PBEsol+SOC predicts that Pt2CuAl4 (P4/mmm) (remark: doubtful: it includes the strain energy of another functional's geometry) has a ΔHf of -0.7 eV atom⁻¹.
PBEsol predicts that TiW3 (No. 223) has a ΔHf of 0.1 eV atom⁻¹.
BEEF-vdW gives Pt4Ti2HfSb4 (No. 121) (remark: doubtful: it includes the strain energy of another functional's geometry) a ΔHf of -0.7 eV atom⁻¹.
r²SCAN+SOC gives ordered Cs0.2K0.4Rb0.4F (No. 12) a ΔHf of -2.9 eV atom⁻¹.
WC predicts that Tl2PtBr4Cl2 (I4/mmm) has a ΔHf of -0.9 eV atom⁻¹.
r2SCAN gives Sn3Ir3Ru3InMg2 (No. 44) a ΔHf of -0.3 eV atom⁻¹.
optB88-vdW gives PtPd3Nb2Ti6 (No. 107) (remark: doubtful: it includes the strain energy of another functional's geometry) a ΔHf of -0.5 eV atom⁻¹.
HSE06 predicts that Bi2Te2O7 (No. 12) has a ΔHf of -1.0 eV atom⁻¹.
LDA predicts that MoTa2N3 (No. 190) has a ΔHf of -1.2 eV atom⁻¹.
r2SCAN predicts that HgAs2S4 (No. 12) has a ΔHf of -0.1 eV atom⁻¹.
RPA@r²SCAN predicts that Pd2MgAs (No. 225) has a ΔHf of -0.5 eV atom⁻¹.
HSE06 predicts that Zn3Y (No. 221) has a ΔHf of -0.2 eV atom⁻¹. In the lab, Zn3Y (Pnma) shows a formation enthalpy of -158.2 kJ/mol, or -0.4099 eV/atom (powder, 298 K, zinc vapour pressure by dew point).
MS2 predicts that Ca2AsI (R3m) (remark: doubtful: it includes the strain energy of another functional's geometry) has a ΔHf of -1.5 eV atom⁻¹.
r²SCAN+D3(BJ) gives ordered Zn0.5Cd0.5Al0.5Ga1.5O4 (No. 2) a ΔHf of -2.1 eV atom⁻¹.
r2SCAN predicts that Ag3Cu3Pt2 (No. 69) has a ΔHf of 0.0 eV atom⁻¹.
SevenNet-l3i5 (machine-learned potential) gives Cd2OTe (No. 62) a ΔHf of -0.6 eV atom⁻¹.
HSE06 gives Hf2N2S (I4/mmm) a ΔHf of -1.7 eV atom⁻¹.
PET-OMAD-S+D3(BJ) (machine-learned potential) gives ZrMgBaSe4 (No. 125) a ΔHf of -1.4 eV atom⁻¹.
r2SCAN predicts that ordered Mg0.4Cd0.6S0.6Se0.4 (No. 160) has a ΔHf of -1.1 eV atom⁻¹.
MACE-MPA-0 (machine-learned potential) gives ZnPd2Hf3 (No. 99) a ΔHf of -0.5 eV atom⁻¹.
r2SCAN predicts that ordered Zn0.75Cd0.25Sn2 (No. 221) has a ΔHf of 0.2 eV atom⁻¹.
MACE-MPA-0 (machine-learned potential) predicts that CoMn3Rh2Ti6 (No. 107) has a ΔHf of -0.5 eV atom⁻¹.
optB86b-vdW predicts that CoNiSi2 (Pmn21) (remark: doubtful: it includes the strain energy of another functional's geometry) has a ΔHf of -0.5 eV atom⁻¹.
HSE06 predicts that Be3Cd3S2Se4 (No. 156) has a ΔHf of -0.7 eV atom⁻¹.